Within DFT (PBEsol), 39R-SiC in R3m (+1.5% biaxial strain in the (0001) plane) is found to have a mean atomic volume of 10.6 Å³ per atom. As measured, unstrained SiC (P3m1) has a volume of 10.34 Å³/atom (diffraction).
Within HSE06 hybrid DFT, zincblende AlP in F-43m, cubic ((110) biaxial strain, ε = +1%) is found to have a calculated min. direct gap of 3.993 eV. Measurements on unstrained AlP (zincblende, F-43m) find a smallest direct gap of 3.62 eV (298 K).
GaAs in Fm-3m, cubic (in the InAs lattice) was studied in MACE-MPA-0 (machine-learned potential), where its Hill shear modulus equals 15.56 GPa, its Young's modulus (Voigt–Reuss–Hill average) equals 37.61 GPa, its c11 equals 42.93 GPa, its c12 equals 10.83 GPa, its c44 equals 15.24 GPa and its Voigt-Reuss-Hill Poisson ratio ν_VRH equals 0.209. Measurements on unstrained GaAs (F-43m) find a shear modulus of 46.6 GPa and a Young's modulus of 117 GPa. Measurements on unstrained GaAs (sphalerite, F-43m) find a Poisson's ratio of 0.29.
Within MACE-MPA-0 (machine-learned potential), AlB2N3 in P3m1, trigonal (remark: doubtful: it includes the strain energy of another functional's geometry) is found to have an E_f of -0.73 eV atom⁻¹.
GeBi2Sb2Te7 in P3m1, trigonal was studied in HSE06@PBE (remark: doubtful: the step to a band edge, which was taken from another method's bands, may not hold here), where its calculated min. direct gap equals 0.464 eV.
InAlO3 in R32, rhombohedral (+3% axial strain in the [1-100] direction) was studied in PBE+D3, where its calculated bandgap energy equals 2.39 eV.
Within SevenNet-0 (machine-learned potential), Ca2TiNbO6 in Pmm2, orthorhombic (remark: without LO-TO splitting) is found to have a top zone-centre optical mode of 605 cm-1.
Within DFT (PBE), MgCdW2O8 in P2 (+3.6% uniaxial strain along [001], other dimensions held) is found to have a calculated min. direct gap of 3.052 eV.
Within MACE-MPA-0 (machine-learned potential), WMo7N8 in P2/m (+1% uniaxial strain along [100]) is found to have a mean atomic volume of 10.0 Å³ per atom.
Within DFT (PBEsol), Zn2SnS3 in P-3m1 is found to have a density of states within about 0.2 eV of the Fermi energy of 0.100 states/eV per atom, a Hill shear modulus of 34.24 GPa, a Young's modulus (Voigt–Reuss–Hill average) of 90.22 GPa, a c11 of 122.1 GPa, a c12 of 64.02 GPa and a c13 of 59.60 GPa.
A two-dimensional structure of ZrSSe (in the TiSSe lattice) was studied in HSEsol, where its calculated bandgap energy equals 0.00 eV.
Within DFT (PBE), TiPt2NiSi4 in Pm, monoclinic (+2% strain along [010], no Poisson relaxation) is found to have an avg. NN distance rNN of 2.437 Å, a minimum first-shell distance around Pt of 2.433 Å and a longest Pt–neighbour distance in the first coordination sphere of 3.014 Å.
Zn3SeTe2 in I-4m2, tetragonal (ordered, space group I-4m2) was studied in MACE-MPA-0 (machine-learned potential), where its mean atomic volume equals 27.8 Å³ per atom.
Within r2SCAN meta-GGA, ordered Hf0.5Zr0.5MoSi in Pmc21, orthorhombic ((001) in-plane biaxial strain of +1.6%, no out-of-plane cell relaxation) is found to have a density of states within about 0.4 eV of the Fermi energy of 0.440 states/eV per atom, an elastic strain energy of 11.03 meV/atom and a direction-averaged in-plane stress σip (positive for tension) of 6.562 GPa.
Within DFT (PBE), NbVW2 in P2/m, monoclinic (+1.2% axial strain in the [010] direction) is found to have a calculated bandgap energy of 0.00 eV.
CaMnSnO4 in Imma, orthorhombic (+3% strain along [100], no Poisson relaxation) was studied in rigid-ion Morse (force field), where its elastic strain energy equals 8.126 meV/atom and its applied uniaxial stress (σ > 0 for tension) equals 6.118 GPa.